titanium monoboride (TiB) (No. 141) by PBEsol => volume 10.4 Å3/atom; vs experiment: TiB (Pnma): volume = 10.67 Å³/atom (diffraction)
BaZn2Si (No. 63) by r2SCAN+SOC => volume 22.9 Å3/atom
BaIrIn2 (No. 63), (001)-plane biaxial strain: +0.5% by SevenNet-0 (machine-learned potential) => volume 27.0 Å3/atom; vs experiment: unstrained BaIrIn2 (Cmcm): volume = 25.71 Å³/atom (diffraction)
ordered In0.25Ga0.75Ni (No. 166) by PBEsol => volume 12.7 Å3/atom
tin(IV) fluoride (SnF4) (No. 217) by LDA => volume 11.9 Å3/atom; vs experiment: SnF4 (I4/mmm): volume = 13.01 Å³/atom (diffraction)
ordered In0.6Al0.4As0.4Sb0.6 (No. 8), (001)-plane biaxial strain: -2% by r2SCAN => volume 29.3 Å3/atom
VMo2 (No. 139) by r2SCAN => volume 14.8 Å3/atom
CuZnS2O8 (No. 12), (001)-plane biaxial strain: +1.5% by HSE06 => volume 11.6 Å3/atom
CoNiPd2 (No. 187) by EAM (force field) => volume 13.2 Å3/atom
carbon diselenide (CSe2) (No. 64), at p = 3 GPa by r2SCAN+D3(BJ) => volume 23.3 Å3/atom
Cu2BiScSe4 (No. 121) by r2SCAN => volume 26.0 Å3/atom
GeSi6C7 (No. 44) by PBEsol => volume 10.6 Å3/atom
MgLu2O4 (No. 64) by r2SCAN => volume 11.8 Å3/atom
CaLaSe2 (No. 123), (001)-plane biaxial strain: +1.5% by LDA => volume 26.6 Å3/atom
C4HN5 (No. 14), uniaxially strained by +0.5% along [100] by r2SCAN+D3(BJ) => volume 12.3 Å3/atom; vs experiment: unstrained C4HN5 (P21/c): volume = 12.72 Å³/atom (200 K, diffraction)
palladosilicide (palladium silicide), (11-20)-plane biaxial strain: -3% by HISS => volume 13.6 Å3/atom; vs experiment: unstrained Pd2Si (P-62m): volume = 13.94 Å³/atom (diffraction)
gamma′-AlCo3 by PET-OMat-S (machine-learned potential) => volume 11.4 Å3/atom
Cd3MgS2Te2 (Pm) by PBEsol => volume 28.9 Å3/atom
Nb4Ga3 (No. 191) by mBEEF => volume 16.1 Å3/atom
Nb8Pb (I4/mmm) by PET-OMAD-S (machine-learned potential) => volume 18.3 Å3/atom
Ba4Zn6TlCdSn8 (No. 121) by PBEsol => volume 26.0 Å3/atom
L11 PtCu (No. 166), uniaxially strained by -1.5% along [11-20] by PBEsol => volume 13.4 Å3/atom
orthorhombic dimolybdenum carbide, (100)-plane biaxial strain: +1.5% by HISS => volume 12.2 Å3/atom
Ru2Pt7 (No. 162) by MACE-MPA-0 (machine-learned potential) => volume 15.2 Å3/atom